formula & space group & case & measured & method & remark & calculated band-gap energy [eV] \\
\hline
TiSiC2 & P3m1 & - & - & HSEsol & - & 1.56 \\
V₃Mn₃Si₂ & Pm & - & - & PBEsol & - & 0.00 \\
ordered In₀.₇₅Al₀.₁₂₅Ga₀.₁₂₅S & Amm2 & biaxial ε_∥ = +1.2%, (010) plane & - & PBEsol & - & 0.69 \\
LuAlO₃ & P6₃/mmc & - & - & HSE06@PBE & - & 5.47 \\
Li₂NbBiO₆ & R-3 & biaxial ε_∥ = -2%, (11-20) plane & - & PBEsol & - & 1.60 \\
GaP & R-3m & - & GaP (F-43m): band gap 2.26 eV (approximate) & HSE06+D3(BJ) & - & 1.54 \\
Sn3PbS2Se2 & - & sheet, -1.5% biaxial strain in its plane & - & PBE0@PBE & - & 2.15 \\
ordered Ge₀.₁₂₅Si₀.₈₇₅ & R3m & (0001) in-plane biaxial strain of -4.5%, no out-of-plane cell relaxation & - & WC & - & 0.00 \\
FePd₂Ni₃ & P4mm & cell parameters taken from FeCo₂Ni₃ & - & PBEsol & - & 0.00 \\
IrPt₂NiAl₄ & Pmm2 & cell parameters taken from IrCo₂NiAl₄ & - & PBEsol & - & 0.00 \\
ordered InP₀.₅Sb₀.₅ & R3m & uniaxial [1-100] strain of -1.2% & - & PBE & - & 0.00 \\
NiGe & F-43m & - & - & LAK & - & 0.00 \\
NbMo5N6 & C2/m & -1.5% uniaxial strain along [001] & - & PBEsol & - & 0.00 \\
ordered Ta₀.₇₅Nb₀.₂₅W₀.₂₅Mo₀.₇₅ & Cmm2 & biaxial ε_∥ = -0.5%, (001) plane & - & r2SCAN+rVV10 & - & 0.00 \\
Sn2SeCTe5 & P3m1 & - & - & HSEsol & doubtful: the step to a band edge, which was taken from another method's bands, may not hold here & 0.00 \\
Zn2SSe & P3m1 & - & - & PBE0@PBE & - & 3.14 \\
AlB2-type ZrB₂ & - & biaxial ε_∥ = -2.4%, (0001) plane & - & AM05 & - & 0.00 \\
ordered GaSe₀.₅S₀.₅ & R3m & - & - & PBE0@PBE & - & 2.51 \\
TaNbRu5Co & Immm & -3% uniaxial strain along [100] & - & PBE & - & 0.00 \\
Ba2LaNbO6 & Fm-3m & - & - & r2SCAN & - & 3.56 \\
SnTiS₂Se₂ & P3m1 & - & - & B3LYP & doubtful: the step to a band edge, which was taken from another method's bands, may not hold here & 1.28 \\
cubic Sr₂ZnMoO₆ & - & uniaxial [001] strain of +2% & unstrained Sr2ZnMoO6 (I4/m): band gap 2.7 eV (powder, diffuse reflectance) & HSE03 & - & 3.12 \\
3C-SiC & - & - & band gap 2.3 eV (3C, indirect) & GW (G0W0 from PBEsol) & - & 2.23 \\
ordered Mg₀.₆Zn₀.₄O & C2/m & (001) in-plane biaxial strain of +1.6%, no out-of-plane cell relaxation & - & PBE+D4 & - & 2.15 \\
rock-salt MgS & Fm-3m & +1.8% shear strain between [001] and [110] & - & B3LYP & - & 4.10 \\
ordered Sc₀.₂₅Ga₀.₅Al₀.₂₅N & P3m1 & - & - & r2SCAN & - & 2.77 \\
MgGeN2 & R-3m & - & MgGeN2 (Pna21): band gap 4.28 eV (film, optical transmittance) & AM05 & - & 2.42 \\
LiNbS₂ & P-3m1 & - & - & PBEsol & - & 0.00 \\
PtPdNi₂Si₄ & Pm & - & - & LDA+SOC & - & 0.00 \\
Si₄C₃Ge & P3m1 & at 1.5 GPa & - & LDA & - & 0.00 \\
Mg₃SeTe₂ & P-3m1 & - & - & HSE06@PBE & - & 1.14 \\
Sc2Ge2S5 & P-3m1 & - & - & PBE & - & 1.02 \\